Computed values

Stillinger-Weber (force field) run on Hg6S3Se2Te in Cm finished: polycrystalline shear modulus in the Voigt-Reuss-Hill approximation = 19.72 GPa, Young's modulus E in the Hill approximation = 53.03 GPa
DFT (PBEsol) run on zinc-blende GaP in F-43m finished: polycrystalline shear modulus in the Voigt-Reuss-Hill approximation = 53.54 GPa, Young's modulus E in the Hill approximation = 132.8 GPa, energy difference ΔE with respect to the Pa-3 phase = -144.4 meV per atom, Hill-averaged Poisson ratio = 0.241, Vickers hardness (empirical model) = 8.084 GPa [measured: shear modulus 55.3 GPa (isotropic average of measured elastic constants), Young's modulus 140 GPa, Poisson's ratio 0.307 (zincblende), Vickers hardness 940 kgf/mm² (sphalerite, 50 g load, square pyramid)]
GFN1-xTB (tight binding) run on orthorhombic tin silicide SnSi7 in No. 25, on the lattice of GeSi7 finished: polycrystalline shear modulus in the Voigt-Reuss-Hill approximation = 39.32 GPa, Young's modulus E in the Hill approximation = 104.1 GPa, Hill-averaged Poisson ratio = 0.324, longitudinal sound velocity vl (polycrystalline) = 7.172 km/s, aggregate shear-wave velocity VS = 3.658 km/s, Debye characteristic temperature from elastic data = 433.7 K
r2SCAN+rVV10 run on SnSSe in P3m1 finished: polycrystalline shear modulus in the Voigt-Reuss-Hill approximation = 20.43 GPa, Young's modulus E in the Hill approximation = 50.98 GPa, stiffness matrix element C11 = 121.7 GPa, stiffness matrix element C12 = 33.31 GPa, stiffness matrix element C13 = 11.41 GPa